Calculated properties

Task: estimate the PET-MAD-S 1.6 (machine-learned potential) result for tetragonal HfWO4 (P4/mmm).
Answer: atomic volume 10.3 Å³/atom

Q: What does PBE give for BeCdSi2P4 (I-4)?
A: The atomic volume is 19.2 Å³/atom.

Task: estimate the PBEsol result for SbTe3 (R3m).
Answer: atomic volume 30.0 Å³/atom

Q: What does rigid-ion Morse (force field) give for antiferrodistortive strontium titanium trioxide ((001) plane strained biaxially by -1.2%) (remark: doubtful)?
A: The atomic volume is 11.9 Å³/atom.
As measured, unstrained SrTiO3 (I4/mcm) has a volume of 11.84 Å³/atom (diffraction).

Q: What does PET-OMat-S (machine-learned potential) give for In2GaAlN4 (Cm) (-1% uniaxial strain along [100])?
A: The atomic volume is 13.4 Å³/atom.

Q: What does r²SCAN give for monoclinic RuFeTe4 (P2/m)?
A: The atomic volume is 22.2 Å³/atom.

Task: estimate the r²SCAN result for rock-salt ZrN (Fm-3m).
Answer: atomic volume 12.1 Å³/atom
In experiments on it, the volume is 11.99 Å³/atom (diffraction).

Q: What does PET-MAD-S 1.6 (machine-learned potential) give for BiAlN2 (R-3m) (at 12 GPa)?
A: The atomic volume is 11.5 Å³/atom.

Q: What does SevenNet-0 (machine-learned potential) give for trigonal KLiSO (P3m1)?
A: The atomic volume is 21.7 Å³/atom.

Q: What does PET-MAD-S 1.6 (machine-learned potential) give for monoclinic CdSbS2Br (C2/m) (+3% uniaxial strain parallel to [100])?
A: The atomic volume is 25.8 Å³/atom.
When unstrained CdSbS2Br (C2/m) is measured, the volume is 24.56 Å³/atom (293 K, diffraction).

Q: What does GFN1-xTB (tight binding) give for monoclinic Co2PtNiSi4 (Pm) ((001) plane strained biaxially by -2%) (remark: doubtful: it relaxed to a cell whose proportions differ from the given one's by over 8%)?
A: The atomic volume is 13.5 Å³/atom.

Q: What does SevenNet-l3i5 (machine-learned potential) give for HfZrSi2O8 (Cm)?
A: The atomic volume is 12.0 Å³/atom.

Task: estimate the SevenNet-0 (machine-learned potential) result for monoclinic Mg2CdCaSe4 (Cm).
Answer: atomic volume 29.8 Å³/atom

Q: What does r²SCAN give for tetragonal V2ZrSi2 (I4/mmm)?
A: The atomic volume is 15.2 Å³/atom.

Q: What does CHGNet 0.3.0 (machine-learned potential) give for trigonal GaAl5P3As3 (P3m1)?
A: The atomic volume is 22.0 Å³/atom.

Q: What does PBEsol give for monoclinic ordered In0.6Al0.2Ga0.2As (Cm)?
A: The atomic volume is 25.8 Å³/atom.

Task: estimate the SevenNet-0 (machine-learned potential) result for rhombohedral Ca2NBr (calcium nitride bromide) (R-3m) ((0001) plane strained biaxially by +1.5%).
Answer: atomic volume 21.2 Å³/atom

Task: estimate the PBE result for monoclinic RuNiGe2 (P2_1) (at 8 gigapascals).
Answer: atomic volume 13.2 Å³/atom

Q: What does PET-OMAD-S (machine-learned potential) give for orthorhombic ordered In0.5Al0.5As0.25Sb0.75 (Pmm2) ((100) plane strained biaxially by -1.6%)?
A: The atomic volume is 29.4 Å³/atom.

Task: estimate the PBE+U result for orthorhombic EuPdCd (Pnma).
Answer: atomic volume 24.8 Å³/atom
Measurements on it find a volume of 23.61 Å³/atom (diffraction).

Task: estimate the PBE result for monoclinic ordered Ta0.5Nb0.5P (C2).
Answer: atomic volume 15.9 Å³/atom

Q: What does WC give for cubic Cs2LiSbI6 (Fm-3m) (at 6 gigapascals)?
A: The atomic volume is 33.3 Å³/atom.

Q: What does WC give for rhombohedral B5AsSb4 (R3m)?
A: The atomic volume is 17.4 Å³/atom.

Q: What does SevenNet-0 (machine-learned potential) give for tetragonal LuFe2Pb2 (I4/mmm) (remark: doubtful: it relaxed to a cell whose proportions differ from the given one's by over 8%)?
A: The atomic volume is 21.2 Å³/atom.

Q: What does PBEsol give for hexagonal InGa3C3 (P-6m2) (remark: doubtful)?
A: The atomic volume is 13.9 Å³/atom.

Task: estimate the PBEsol result for tetragonal Rb3Ca2Cl7 (I4/mmm) ((110) plane strained biaxially by +2%).
Answer: atomic volume 32.2 Å³/atom

Task: estimate the PET-OMAD-S+D3(BJ) (machine-learned potential) result for alpha-disodium disulfide ((0001) plane strained biaxially by +0.8%).
Answer: atomic volume 21.1 Å³/atom
In experiments on unstrained NaS (R-3m), the volume is 26.23 Å³/atom (diffraction).

Task: estimate the PBE+D3(BJ) result for ScNbS4 (I-4).
Answer: atomic volume 25.8 Å³/atom

Q: What does PET-MAD-S 1.6 (machine-learned potential) give for tetragonal CaCo2Ge2 (I4/mmm)?
A: The atomic volume is 16.0 Å³/atom.

Task: estimate the PW91 result for monoclinic AuCu3Sn4 (P2/m).
Answer: atomic volume 20.5 Å³/atom

Q: What does rev-vdW-DF2 give for orthorhombic TlCl (thallium monochloride) (Cmcm)?
A: The atomic volume is 30.5 Å³/atom.
Experimentally, TlCl (Pm-3m) has a volume of 29.68 Å³/atom (diffraction).

Task: estimate the PBEsol result for monoclinic ordered Hf0.4Zr0.6N (C2/m) ((010) plane strained biaxially by -1.2%).
Answer: atomic volume 11.4 Å³/atom